CaZrC4 (P-1); MACE-MPA-0 (machine-learned potential); cell volume per atom 13 A^3/atom
O3-type NaCrS2 (R-3m); PBEsol; cell volume per atom 17 A^3/atom [measured: volume = 17.67 Å³/atom (4 K, diffraction)]
GaIn5N6 (P3m1); PET-MAD-S 1.6 (machine-learned potential); formation enthalpy -0.2 eV atom⁻¹
Hg2SSe (P3m1); SevenNet-0 (machine-learned potential); Voigt–Reuss–Hill shear modulus 10.88 GPa; polycrystalline Young's modulus (Hill) 30.17 GPa; single-crystal elastic constant C11 60.29 GPa; single-crystal elastic constant C12 39.41 GPa; single-crystal elastic constant C13 33.07 GPa; single-crystal elastic constant C33 68.19 GPa
MoNbTe4 (P-6m2); PBE (remark: doubtful: it includes the strain energy of another functional's geometry); formation enthalpy -0.4 eV atom⁻¹
Fe2TaNbO8 (Imm2); PBEsol (remark: not the ground state); maximum local spin moment 4.001 Bohr magnetons
W2CSi (R-3m); revPBE; formation enthalpy 0.1 eV atom⁻¹
LiCH3O3 (Pna21); HSE06@PBE; theoretical lowest direct band-gap energy E_dir 7.278 eV
rock-salt ScN (Fm-3m), on the lattice of HfN; rev-vdW-DF2; νH 0.183; longitudinal wave velocity of the polycrystalline aggregate 9.773 km/s; polycrystalline transverse sound velocity 6.088 km/s; θD from the mean sound velocity 884.6 K [measured: unstrained ScN (Fm-3m): Debye temperature = 721 K]
Li2ZnTiH8 (P-1); PET-OMat-S (machine-learned potential) (remark: doubtful: it relaxed to a cell whose proportions differ from the given one's by over 8%; without LO-TO splitting); maximum zone-center phonon frequency (no LO-TO splitting) 1827 cm-1
Gd4ScRu24 (I-43m); PBE+U; net spin moment 1.0 μB per atom
alpha-Ti (P63/mmc); PBEsol; cell volume per atom 17 A^3/atom [measured: volume = 17.64 Å³/atom (diffraction)]
LaBiAl2O6 (R32), (0001) biaxial strain, ε = -3%; PBE; cell volume per atom 11 A^3/atom
cubic titanium(IV) carbide; PBE (remark: without LO-TO splitting); maximum zone-center phonon frequency (no LO-TO splitting) 512 cm-1
cubic gallium monoarsenide; AM05; incompressibility 68 GPa [measured: bulk modulus = 75.5 GPa]
LuYAl2O6 (R32), at a pressure of 6 GPa; r2SCAN; lattice constant a 5.203 Å; unit-cell edge length c 12.45 Å; crystal density 7.065 g/cm³; average nearest-neighbor distance ⟨dNN⟩ 1.935 Å; smallest first-neighbour distance of aluminum 1.864 Å; longest Al–X distance (X = first-shell neighbor) 1.871 Å